Task: estimate the PBE+D3(BJ) result for CuSbPCl [P3m1, #156] (biaxially strained by -2.25% in the (0001) plane, cell otherwise fixed).
Answer: mean nearest-neighbor separation 2.512 Å, d_min(Sb–first shell) 2.612 Å and d_max from Sb to its first coordination shell 2.850 Å

Q: What does vdW-DF-cx give for V₂MnCo [P4/mmm, #123]?
A: The density of states N(E) averaged over approximately EF ± 0.2 eV is 1.002 states/eV per atom, the avg. Fermi velocity vF is 2.373 10⁵ m/s, the spin polarization ratio near the Fermi energy is 26.13 % and the maximum spin magnetic moment on a single atom is 0.911 Bohr magnetons.

Q: What does optB88-vdW give for Sn₃GeO₄ [C2/m, #12] (under an applied pressure of 6 GPa)?
A: The theoretical Eg (direct) is 1.760 eV.

Task: estimate the PBE+SOC result for TiNbSi₂ [Cmmm, #65] ((001) biaxial strain, ε = -2.4%).
Answer: density of states N(E) averaged over approximately EF ± 0.2 eV 0.549 states/eV per atom

Task: estimate the PBE result for FePtPdNi [Pmmm, #47] ((010) biaxial strain, ε = -2.4%).
Answer: magnetic moment per atom 1.18 μB per atom

Q: What does PET-OMat-S (machine-learned potential) give for TiGe₂O₆ [C222, #21] (remark: without LO-TO splitting)?
A: The highest optical phonon frequency at Γ is 978 cm-1.

Task: estimate the PBE result for ZnAl2Se4 [Fd-3m].
Answer: atomic volume 21.8 Å³ per atom
As measured, ZnAl2Se4 (I-4) has a volume of 23.58 Å³/atom (diffraction).

Q: What does LDA give for MgFeO₂ [R3̄m, #166] (uniaxial [11̄00] strain of +1%)?
A: The density of states N(E) averaged over approximately EF ± 0.2 eV is 0.444 states/eV per atom, the avg. Fermi velocity vF is 1.915 10⁵ m/s, the spin polarization ratio near the Fermi energy is -100 % and the maximum spin magnetic moment on a single atom is 3.649 Bohr magnetons.